Sc2B3N5 (Imm2) / DFT-PBEsol / volume 8.1 Å³/atom
orthorhombic SrPd (Cmcm) / MACE-MPA-0 (machine-learned potential) / volume 28.2 Å³/atom
tetragonal SrCdIn2Sn (I4mm) / DFT-PBEsol / volume 28.1 Å³/atom
GeBi2Te4 (R-3m) / DFT (LDA) / volume 30.7 Å³/atom; vs measured: volume 29.61 Å³/atom (diffraction)
Cd3Sn3Se2Te4 (C2/m) / DFT-HSE06 / volume 28.6 Å³/atom
CO2-I / PET-OMAD-S+D3(BJ) (machine-learned potential) / volume 14.7 Å³/atom; vs measured: volume 14.82 Å³/atom (150 K, diffraction)
zinc-blende CdS (F-43m) / DFT-PBEsol / volume 24.8 Å³/atom; vs measured: volume 24.81 Å³/atom (diffraction)
ZrSi2 (Cmcm), at 12 GPa / MS-PBEl / volume 15.4 Å³/atom; vs measured: ZrSi2 (Cmcm) at ambient pressure: volume 16.71 Å³/atom (diffraction)
tetragonal ordered Mg0.5Cd0.5SiP2 (I-4) / DFT-PBEsol / volume 20.8 Å³/atom
orthorhombic GaBPSb (I2_12_12_1) / DFT (LDA) / volume 18.3 Å³/atom
NiAs-type NiTe (P63/mmc) / DFT-HSE06 / volume 17.9 Å³/atom; vs measured: volume 18.15 Å³/atom (diffraction)
monoclinic BaAg2GeS2Te2 (C2) / r2SCAN+SOC / volume 28.4 Å³/atom
orthorhombic TaPt (Cmcm), biaxial ε_∥ = +1.5%, (010) plane / EAM (force field) / volume 17.3 Å³/atom
InGaSeTe (P3m1), -1% biaxial strain in the (0001) plane / rVV10 / volume 30.9 Å³/atom
tetragonal NaBeAs (P4/nmm) / PET-OMat-S (machine-learned potential) / volume 17.6 Å³/atom; vs measured: NaBeAs (P63/mmc): volume 18.85 Å³/atom (diffraction)
Sr2Mg2HfScAu4 (C222) / DFT (LDA) / volume 22.9 Å³/atom
Fe3PbSi2 (P-6m2) / DFT-PBEsol / volume 14.8 Å³/atom
rhombohedral Y2Ga2AlSb5 (R3m) / LC-ωPBE / volume 32.4 Å³/atom
monoclinic CuAgGa2Br8 (C2), at p = 6 GPa / DFT-PBEsol / volume 23.5 Å³/atom
α-quartz SiO2, +1.5% [0001] uniaxial strain / non-SCC DFTB (tight binding) / volume 12.5 Å³/atom; vs measured: unstrained SiO2 (P3221): volume 12.56 Å³/atom (diffraction)
tetragonal AgLaCuGa2 (I-4m2) / DFT-PBEsol / volume 19.2 Å³/atom
monoclinic BiSbSTe2 (Cm), +1% [010] uniaxial strain / r2SCAN+D3(BJ) / volume 31.0 Å³/atom
rhombohedral ordered Hg0.8Zn0.2Se0.4Te0.6 (R3m) / PET-OMat-S+D3(BJ) (machine-learned potential) / volume 31.5 Å³/atom
cubic ordered Mo3Sn0.5Ge0.5 (Pm-3) / PET-OMAD-S (machine-learned potential) / volume 15.5 Å³/atom
orthorhombic ordered Sr3Si0.5Ge0.5O (Imm2) / revPBE0 / volume 26.1 Å³/atom
BaAgGa3 (I4mm), +0.8% biaxial strain in the (001) plane / DFT-r2SCAN / volume 23.2 Å³/atom
rhombohedral Cs2SnHgBr6 (R-3) / DFT-PBEsol / volume 35.7 Å³/atom
NbCu (P4/mmm) / TPSS / volume 14.7 Å³/atom
monoclinic C2Cl4S2 (P2_1/c) / DFT (LDA) / volume 19.3 Å³/atom
1T-HfS2 (P-3m1) / r2SCAN+rVV10 / volume 22.2 Å³/atom
tetragonal CaAgCuSi2 (I-4m2), at p = 6 GPa / PET-MAD-S 1.6 (machine-learned potential) / volume 16.6 Å³/atom
rhombohedral ordered Ga0.2Al0.8As0.6Sb0.4 (R3m) / DFT (LDA) / volume 24.6 Å³/atom